Simulation summary

crystal & space group & system & theory & remark & result & measured \\
\hline
ε-indium monoselenide & - & +2% biaxial strain parallel to (0001), zero out-of-plane strain & PET-OMAD-S+D3(BJ) (machine-learned potential) & without LO-TO splitting & highest optical phonon frequency at Γ 218 cm⁻¹ & unstrained InSe (P-6m2): highest zone-centre phonon 226 cm⁻¹ (Raman scattering) \\
SnCu & P4/nmm & - & GGA-PBEsol & - & average volume per atom 18.4 Å³/atom & SnCu (P63/mmc): volume 19.33 Å³/atom (diffraction) \\
ZrMn2 Laves phase & - & NSP calculation & GGA-PBEsol & - & DOS within ~0.4 eV of EF 1.365 states/eV per atom; energy relative to the FM-initialized state 2.86 meV per Mn atom & - \\
Pb2TiSnO6 & Pmm2 & shear strain of +5.4% between the [010] and [001] directions & SevenNet-l3i5 (machine-learned potential) & - & E(ε) − E(0) 6.005 meV per atom; τ_shear 2.833 GPa & - \\
ordered HgSe0.5S0.5 & P-4m2 & - & r²SCAN & - & average volume per atom 27.9 Å³/atom & - \\
ordered Y2Mg0.5Zn0.5S4 & F-43m & P = 0.5 GPa & MACE-MPA-0 (machine-learned potential) & - & average volume per atom 24.3 Å³/atom & - \\
CuGaTe2 (copper gallium telluride) & R3m & - & GGA-PBEsol & - & average volume per atom 26.9 Å³/atom & - \\
A15 V3Ga & Pm-3n & - & WC & doubtful: it includes the strain energy of another functional's geometry & ΔHf -0.18 eV atom⁻¹ & - \\
PtHgPb & Imma & - & PET-OMAD-S (machine-learned potential) & - & ΔHf -0.07 eV atom⁻¹ & - \\
ordered Hg0.5Cd0.5Se0.5Te0.5 & P3m1 & - & GGA-PBEsol & without LO-TO splitting & highest optical phonon frequency at Γ 162 cm⁻¹ & - \\
Sr2ZrSnO6 & Pmm2 & - & MACE-MPA-0 (machine-learned potential) & - & average volume per atom 14.3 Å³/atom & - \\
TiH (titanium monohydride) & P42/mmc & P = 10 GPa & WC & - & DOS within ~0.2 eV of EF 0.540 states/eV per atom; average vF 2.481 10⁵ m/s & - \\
RhCu2Al6 & C2/m & uniaxial strain ∥ [100]: -2% & GGA-PBE & - & average volume per atom 16.5 Å³/atom & - \\
HfSnSe4 & P4/mmm & fixed HfVSe4 cell & LDA & - & DOS within ~0.2 eV of EF 0.468 states/eV per atom & - \\
ordered Na0.5Li0.5Br & P4/mmm & fixed NaLiCl2 cell & PET-MAD-S 1.6 (machine-learned potential) & - & lowest optical phonon frequency at Γ (imaginary shown as negative) 61.01 cm⁻¹ & - \\
AuNaTe4 & P2/c & P = 4 GPa & revPBE & - & calculated minimum direct energy gap 0.545 eV & - \\
BN & F-43m & - & GW (G0W0 from PBE) & - & calculated VBM–CBM gap 6.03 eV & band gap 6.4 eV (cubic) \\
Al2Ga3N3P2 & R3m & - & rev-vdW-DF2 & - & ΔHf -0.44 eV atom⁻¹ & - \\
zinc-blende Si0.5Ge0.5 & - & (001) in-plane biaxial strain of +1% & GGA-PBE & - & E(ε) − E(0) 1.927 meV per atom; average in-plane stress (tensile positive) 1.383 GPa & - \\
shandite Ni3Sn2S2 & - & (11-20) in-plane biaxial strain of +3% & vdW-DF2 & - & DOS within ~0.2 eV of EF 0.457 states/eV per atom; E(ε) − E(0) 6.651 meV per atom; average in-plane stress (tensile positive) 1.738 GPa & - \\
ordered HgS0.25Se0.25Te0.5 & P3m1 & - & MACE-MPA-0 (machine-learned potential) & - & ΔHf -0.16 eV atom⁻¹ & - \\
HfSnS2Se2 & - & 2D sheet, uniaxially strained in-plane by +1.5%, normal to a shortest lattice vector & GGA-PBE & - & E(ε) − E(0) 1.263 meV per atom; 2D uniaxial stress σ (positive in tension) 0.698 N/m & - \\
Pt3Cu & Pmmm & P = 2.5 GPa & PET-MAD-S 1.6 (machine-learned potential) & - & average volume per atom 14.4 Å³/atom & - \\
AgMnAlF6 & P42nm & - & PBE+U & - & total magnetic moment per atom 0.56 μB per atom & - \\